A (11-20)-oriented surface of MgZn$_2$O$_3$ (space group No. 156) (9.7 Å slab) was studied in PBEsol, where its computed energy gap equals 1.62 eV. In experiments on MgZn2O3 (alloy, P63mc), the band gap is 3.99 eV (film, optical transmission).
A (010)-oriented surface of TiGeO$_4$ (space group No. 65) (6.5 Å slab) was studied in PBE, where its computed energy gap equals 1.83 eV.
Within HSE06@PBE, CdZnTe2 (space group R3m) is found to have a computed energy gap of 1.33 eV.
In$_2$Ga$_3$AlSb$_2$As$_4$ (space group No. 8) was studied in PW91, where its computed energy gap equals 0.00 eV.
Within HSE06@PBE, a sheet of InGaSe2 (space group Pmn21) (1 layer) is found to have a computed energy gap of 2.46 eV.
Within PBE+SOC, TaNbTe$_4$Se$_4$ (space group No. 3) is found to have a computed energy gap of 0.00 eV.
Within LAK, a sheet of WMoTeSe3 is found to have a computed energy gap of 1.51 eV.
Within optB88-vdW, a (111) slab of La$_3$In (about 9 Å thick, with magnesium in place of the outermost indium) is found to have a computed energy gap of 0.00 eV.